Q: What does PET-OMAD-S (machine-learned potential) give for In4GaAlN3As3 (No. 8)?
A: The compression modulus is 82 GPa.

Task: estimate the PBEsol result for Sr2Ni2Pd4Sn (C2).
Answer: compression modulus 101 GPa

Task: estimate the PET-MAD-S 1.6+D3(BJ) (machine-learned potential) result for Rb2KNaPb4Sb4 (No. 8).
Answer: compression modulus 23 GPa

Task: estimate the SevenNet-l3i5 (machine-learned potential) result for Ir2Ni10Cu3Au (No. 47).
Answer: compression modulus 198 GPa

Task: estimate the PBEsol result for Cd3HgSe3S (No. 38).
Answer: compression modulus 54 GPa

Q: What does PBEsol give for Ni2AgSn (No. 40)?
A: The compression modulus is 153 GPa.

Task: estimate the PET-OMat-S+D3(BJ) (machine-learned potential) result for Sb2SSeTe (No. 6).
Answer: compression modulus 30 GPa

Task: estimate the PET-OMat-S (machine-learned potential) result for V3Sn5Ge (No. 5).
Answer: compression modulus 91 GPa

Q: What does PBEsol give for α-lithium iridate (No. 12)?
A: The compression modulus is 128 GPa.
Experiment gives Li2IrO3 (C2/m) a bulk modulus of 106 GPa (single crystal, synchrotron single-crystal XRD to 3.8 GPa).

Q: What does HSE06 give for Al4NPAs2 (No. 121)?
A: The compression modulus is 103 GPa.

Q: What does r2SCAN give for Co5GaAl4 (P4/mmm)?
A: The compression modulus is 200 GPa.

Task: estimate the PBEsol result for La9Ga4 (No. 87).
Answer: compression modulus 43 GPa